Simulation summary

ordered Si0.5Ge0.25Sn0.25 in P-4m2, No. 115, +0.75% biaxial strain in the (001) plane
functional: MACE-MPA-0 (machine-learned potential)
average volume per atom: 24.7 Å³/atom

BiSbS3, sheet
functional: RPBE
calculated band gap: 0.88 eV

In2SeS in Pmn21
functional: HSE06@PBE
calculated band gap: 1.86 eV

Mg4Ni3 in C2/m, No. 12
functional: LDA
electronic DOS in a window of about ±0.2 eV centered on the Fermi energy: 0.607 states/eV per atom

ordered VW0.5Mo0.5S4 in Pmm2, No. 25, +1.5% biaxial strain in the (010) plane
functional: PBE+D3(BJ)
average volume per atom: 17.2 Å³/atom

Ti3Al in P63/mmc
functional: r²SCAN
E_f: -0.31 eV atom⁻¹
lab value: formation enthalpy = -100 kJ/mol, or -0.26 eV/atom

CuAu-type In0.5Ga0.5As
functional: GGA-PBEsol
average volume per atom: 25.5 Å³/atom

CdHg5Te6 in C2, +3% biaxial strain in the (001) plane, other dimensions held
functional: HSE06@PBE
calculated E_g^dir: 1.240 eV

InGaZnO4 in R3m, No. 160
functional: r2SCAN+rVV10
reciprocal of the direction-averaged inverse hole effective mass: 1.190 m0

wurtzite ZnO in P63mc, No. 186, +1.8% shear strain between [0001] and [11-20]
functional: GGA-PBEsol
elastic strain energy: 0.418 meV per atom
shearing stress: 0.642 GPa

AuO2 in Cmcm, No. 63
functional: r2SCAN+rVV10
remark: doubtful: it includes the strain energy of another functional's geometry
E_f: 0.19 eV atom⁻¹

ordered In0.5Al0.5N in R-3m, No. 166, +1% biaxial strain in the (0001) plane, other dimensions held
functional: GGA-PBEsol
frequency of the lowest Γ-point optical mode (negative values denote imaginary frequencies): 179.3 cm⁻¹
orientationally averaged electronic relative permittivity ε_r,∞: 7.523

ordered W0.5Mo0.5Se2 in P-6m2, No. 187, -2.25% uniaxial strain along [0001], other dimensions held
functional: PBE0@PBE
calculated E_g^dir: 2.619 eV
lab value: unstrained W0.5Mo0.5Se2 (alloy, P63/mmc): smallest direct gap = 1.56 eV (optical absorption at room temperature)

ordered Sn1.5Ge0.5C in Cmc21, No. 36
functional: PET-MAD-S 1.6 (machine-learned potential)
average volume per atom: 19.5 Å³/atom

Ta2O5 in Cmmm, No. 65, -2% biaxial strain in the (100) plane
functional: RPBE
average volume per atom: 13.9 Å³/atom
lab value: unstrained Ta2O5 (Pmmm): volume = 12.73 Å³/atom (diffraction)

ordered Hf0.5Zr0.25Ti0.25S2 in Pmm2, No. 25, at 4.5 GPa
functional: GGA-PBEsol
calculated band gap: 0.41 eV

Cu in Fm-3m, No. 225, +1.5% biaxial strain in the (110) plane
functional: GFN1-xTB (tight binding)
elastic strain energy: 1.291 meV per atom
average in-plane stress (tensile positive): 1.225 GPa

PbNb2O6 in R3, No. 146, +1% biaxial strain in the (0001) plane
functional: GGA-PBE
reciprocal of the direction-averaged inverse hole effective mass: 2.158 m0

Fe2CoPd in P4/mmm, No. 123, +4.5% shear strain between [100] and [001]
functional: EAM (force field)
elastic strain energy: 6.597 meV per atom
shearing stress: 3.777 GPa

Nb2CSi in Pmmn, No. 59, at 16 GPa
functional: r²SCAN
electronic DOS in a window of about ±0.2 eV centered on the Fermi energy: 0.480 states/eV per atom

GeSi2O6 in C222, No. 21, +2% uniaxial strain along [001]
functional: PBE0@PBE
calculated band gap: 6.90 eV

K2PbGeO4 in C2, No. 5
functional: r²SCAN
volumetric mass density: 4.975 g/cm^3
mean NN distance: 2.074 angstrom
lattice constant a: 7.997 angstrom
b: 7.306 angstrom
c: 5.960 angstrom
∠(a, c) of the conventional cell: 126.0 degrees

Al3NAs2 in I-4m2
functional: r²SCAN
remark: without LO-TO splitting
ω_max(Γ): 514 cm⁻¹

Co8GeSi3 in Pm
functional: GGA-PBEsol
average volume per atom: 10.5 Å³/atom